Simulation summary

* (10-11)-oriented Ir2PdY4 surface [R-3m, No. 166], d_slab = 12.3 Å: DFT-LDA computed E_gap 0.00 eV
* (110)-oriented Au5Hf3 surface [P4/mmm, No. 123], d_slab = 7.4 Å: HSE06 hybrid DFT computed E_gap 0.00 eV
* GdPd2Si3 [P6/mmm, No. 191]: r2SCAN meta-GGA bulk modulus B 136 GPa
* (110)-oriented O7V2Y2 surface [C2/m, No. 12], d_slab = 16.0 Å: DFT (PBEsol) conduction band minimum below the vacuum level 2.96 eV
* HfSnTe2 [P4mm, No. 99]: rVV10 mean density of states in a window of roughly ±0.4 eV centred on EF 0.676 states/eV per atom, Voigt–Reuss–Hill shear modulus 18.62 GPa, Hill-averaged Young's modulus 48.53 GPa, Voigt-Reuss-Hill Poisson ratio ν_VRH 0.303
* BO3Sb, P_Sb defect in a sheet, 1 of 6 replaced: DFT-LDA (remark: doubtful) valence band maximum below the vacuum level 6.11 eV
* InLa5Te4 [I4/m, No. 87]: DFT-LDA mean density of states in a window of roughly ±0.4 eV centred on EF 0.477 states/eV per atom
* CrIr2Rh [P4/mmm, No. 123]: r2SCAN meta-GGA length of lattice vector a 3.799 Å, unit-cell edge length c 3.788 Å
* (110)-oriented CGeSi2 surface [Fmm2, No. 42], d_slab = 8.1 Å: PET-OMat-S (machine-learned potential) surface formation energy 1.05 J/m²
* S6Sn2V [R-3, No. 148], 2D sheet, 1 layer thick: PET-MAD-S 1.6 (machine-learned potential) (remark: doubtful: it includes the strain energy of another functional's geometry) formation energy from the elements -0.60 eV/atom
* (001)-oriented O6Ta2Ti surface [P42/mnm, No. 136], d_slab = 8.9 Å: DFT (PBEsol) maximum local spin moment 0.000 μ_B
* (10-10)-oriented AgCrTe2 surface [R-3m, No. 166], d_slab = 4.5 Å: DFT (PBEsol) computed E_gap 0.00 eV
* copper metasilicate [Pmma, No. 51], C_O defect (2-fold site), 1 of 24 replaced: r²SCAN+rVV10 (remark: not the ground state) computed largest gap near EF 0.630 eV, computed occupied-unoccupied gap 0.630 eV [measured: undoped CuSiO3 (dehydrated dioptase, R-3): band gap = 3.52 eV (powder, 300 K, UV-VIS reflectance)]
* Fe13Si2 [P-1, No. 2]: DFT (PBEsol) (remark: doubtful: it relaxed to a cell whose proportions differ from the given one's by over 8%) mean density of states in a window of roughly ±0.4 eV centred on EF 0.859 states/eV per atom, degree of spin polarisation around EF 22.48 %, maximum local spin moment 2.305 μ_B
* Ir6Ti6YZr5 [P-1, No. 2], widely separated impurity pair: DFT (PBEsol) mean density of states in a window of roughly ±0.4 eV centred on EF 0.812 states/eV per atom
* scandium arsenide [Cmcm, No. 63]: r2SCAN meta-GGA mean atomic volume 20.9 Å3/atom [measured: ScAs (Fm-3m): volume = 20.39 Å³/atom (diffraction)]
* HfTe [P4/nmm, No. 129], 2D sheet, 2L: DFT-LDA cleavage energy 0.53 J/m²
* Hf2O8TiZr [P-42m, No. 111], vanadium dopant on a Ti site, 1 of 4 replaced: DFT (PBEsol) cell spin magnetic moment 1 μ_B, maximum local spin moment 0.790 μ_B
* KCrOsO6 [P312], (11-20) surface, 7.6 Å film: HSE06 hybrid DFT (remark: not the ground state) magnetic moment 0.11 μB per atom
* Au4GeSb3 [Pm-3m, No. 221], In_Au defect (next to 6 Sb), 1 of 16 replaced: r²SCAN+rVV10 mean density of states in a window of roughly ±0.4 eV centred on EF 0.403 states/eV per atom
* (100)-oriented AsHgSbSr2 surface [Cmc21, No. 36], d_slab = 9.2 Å: r2SCAN meta-GGA computed smallest valence-to-conduction band gap at the same k-point 1.482 eV
* HfCoAl2, (001) film, about 13 Å thick (on the ordered crystal's own axes), with Sn for the outermost Al: HISS computed E_gap 0.00 eV
* manganese dicyanamide [P42/mnm, No. 136], B_C defect, 6.25% B substitution: HSE06 hybrid DFT (remark: not the ground state) length of lattice vector a 7.119 Å, unit-cell edge length c 7.402 Å, mean distance between the dopant and its 2 nearest neighbours 1.327 Å, change in average atomic volume -1.529 %
* (110)-oriented AgMgPtZr surface [F-43m, No. 216], d_slab = 4.6 Å: r²SCAN+SOC mean density of states in a window of roughly ±0.2 eV centred on EF 0.789 states/eV per atom